PET-OMat-S (machine-learned potential) predicts that Ni3P2 [P-4m2] has a volume of 12 Å³ per atom. PET-OMat-S (machine-learned potential) gives Mg2Ni3Si Laves phase a volume of 13 Å³ per atom. r2SCAN meta-GGA predicts that InMnVF6 [P-31c] has a volume of 16 Å³ per atom. PET-OMAD-S (machine-learned potential) gives YAg2Si2 [I4/mmm] a volume of 18 Å³ per atom. DFT (PBEsol) gives CsNaMg2P2 [P4mm] a volume of 26 Å³ per atom. MACE-MPA-0 (machine-learned potential) gives MoFe2B4 [Immm] (-2% biaxial strain in the (001) plane) a volume of 8 Å³ per atom. In the lab, unstrained MoFe2B4 (Immm) shows a volume of 8.47 Å³/atom (diffraction). DFT-LDA gives In4NPSb2 [R3m] a volume of 27 Å³ per atom. vdW-DF2 gives Co2S [Cmcm] (at 4 GPa) a volume of 14 Å³ per atom. r2SCAN meta-GGA predicts that SbIn3S4Te2 [Cm] has a volume of 33 Å³ per atom. vdW-DF-C09 gives NaScSn2O6 [R3] a volume of 12 Å³ per atom. DFT (PBEsol) predicts that AlPS2 [P2/c] has a volume of 18 Å³ per atom. DFT-LDA predicts that CFN [Pmmn] (remark: doubtful: it relaxed to a cell whose proportions differ from the given one's by over 8%) has a volume of 15 Å³ per atom. vdW-DF2 gives AlB2-type chromium diboride [P6/mmm] a volume of 8 Å³ per atom. Experimentally, it has a volume of 7.82 Å³/atom (diffraction). TPSS predicts that cubic Ba2BiTaO6 has a volume of 16 Å³ per atom. PET-OMat-S (machine-learned potential) gives PbMoF6 [R-3m] a volume of 15 Å³ per atom. MEAM (force field) gives γ-elemental iron a volume of 12 Å³ per atom. When it is measured, the volume is 11.89 Å³/atom (diffraction). rev-vdW-DF2 gives WTiSe3Te [P-3m1] a volume of 22 Å³ per atom. DFT (PBEsol) predicts that ordered Zn0.25Hg0.75S [R3m] has a volume of 24 Å³ per atom. r2SCAN meta-GGA predicts that CoPtPdSi3 [P4mm] (at 20 GPa) has a volume of 12 Å³ per atom. HISS predicts that CuAuSn6 [R-3] has a volume of 24 Å³ per atom. DFT (PBEsol) predicts that KAgC2N2 [R-3m] has a volume of 23 Å³ per atom. When KAgC2N2 (P-31c) is measured, the volume is 23.02 Å³/atom (diffraction). r2SCAN meta-GGA gives BaYCuTe3 [Cmcm] a volume of 32 Å³ per atom. When it is measured, the volume is 30.44 Å³/atom (diffraction). MACE-MPA-0 (machine-learned potential) predicts that double perovskite strontium aluminum niobate has a volume of 12 Å³ per atom. HSE06 hybrid DFT gives Au5Al3 [P4/mmm] a volume of 16 Å³ per atom.